With LDA (VWN), we obtain for an isolated sheet of TiNbSe (space group P4/nmm) (1 ML) a DOS near E_F (about ±0.2 eV) of 0.629 states/eV per atom.
With PBEsol+DMFT, we obtain for Mn substituting for Fe (14-fold site) in Fe3GaAl2 (space group P4/mmm) (1 in 12) a largest long-lived d-shell local moment in the paramagnetic state of 2.452 Bohr magnetons and a maximum instantaneous local moment of a d shell of 2.837 Bohr magnetons.
With HSE06 hybrid DFT, we obtain for β-Li3TaO4 (space group C2/c) a calculated widest band gap in the vicinity of the Fermi level of 6.302 eV and a calculated energy separation between the highest filled and lowest empty states of 6.302 eV. As measured, it has a smallest direct gap of 4.85 eV (diffuse reflectance).
With rMS-RPBEl, we obtain for a neutral Sc-on-Ir antisite in Sc3Ir3Ge2Si (space group P31m) (27-atom supercell) a DOS near E_F (about ±0.4 eV) of 0.299 states/eV per atom.
Calculations on a (010)-oriented ordered YSc0.5Al0.5N2 surface (space group C2/m) (t_film = 8.1 Å) with r2SCAN meta-GGA yield a VBM depth below vacuum of 3.09 eV.
Calculations on a (010)-oriented Sr2Ag2In surface (space group C2/c) (t_film = 12.2 Å) with r2SCAN meta-GGA yield an average nearest-neighbor distance of 3.002 angstrom, a height difference between the highest and lowest nuclei in the film of 11.01 angstrom and a minimum nearest-neighbour distance of 2.764 angstrom.
With r2SCAN+SOC, we obtain for a Ca-on-Y substitution (next to 1 Ni and 6 Pt) in Y3Pt2Ni (space group P2_1/m) (1 out of 12) a DOS near E_F (about ±0.4 eV) of 0.605 states/eV per atom.
Calculations on a (110)-oriented Ga3PAs2 surface (space group C222_1) (t_film = 10.6 Å) with WC yield an EA of 3.96 eV.